AlCu2Ni (space group P4/mmm, #123) by LDA → lowest Γ-point phonon frequency excluding acoustic modes (imaginary reported as negative) 182.4 cm^-1
CuPt2Mo (space group Pmmm, #47) by HSE06 → lowest Γ-point phonon frequency excluding acoustic modes (imaginary reported as negative) 98.15 cm^-1
beta-magnesium silver antimonide (space group P4/nmm, #129), +1.5% biaxial strain in the (100) plane by SCAN → calculated energy gap 0.00 eV; vs observed: unstrained MgAgSb (I-4c2): band gap = 0.16 eV (estimate from experiment)
Al2BiLaO6 (space group R3, #146), +2% biaxial strain in the (0001) plane by MACE-MPA-0 (machine-learned potential) → atomic volume 11.7 Å³/atom
Bi3Sn2Au (space group Cc, #9) by r2SCAN → average distance from Au to its 4 nearest neighbors 2.778 Å
Ni3PtGe2 (space group P4mm, #99) by mBEEF → calculated energy gap 0.00 eV
Cu2SrO4 (space group Pmna, #53) by PBEsol → electron band mass 1.20 m_e
Cd4MgSe5 (space group I-4m2, #119) by BEEF-vdW → C13 36.58 GPa, C33 52.57 GPa, C44 20.81 GPa, Voigt-Reuss-Hill Poisson ratio ν_VRH 0.346, v_L (polycrystal) 3.568 km/s, polycrystalline transverse sound velocity 1.731 km/s
rubidium(I) oxide (space group P4_2/mnm, #136) by LDA → atomic volume 27.8 Å³/atom; vs observed: Rb2O (Fm-3m): volume = 25.52 Å³/atom (diffraction)
TbNaO2 (space group I4_1/amd, #141), -1% biaxial strain in the (001) plane by PBEsol → atomic volume 13.5 Å³/atom
Mg2BaSb2 (space group I4/mmm, #139) by WC → calculated min. direct gap 0.713 eV
Sn4AuPd (space group P4/mmm, #123) by WC → atomic volume 23.6 Å³/atom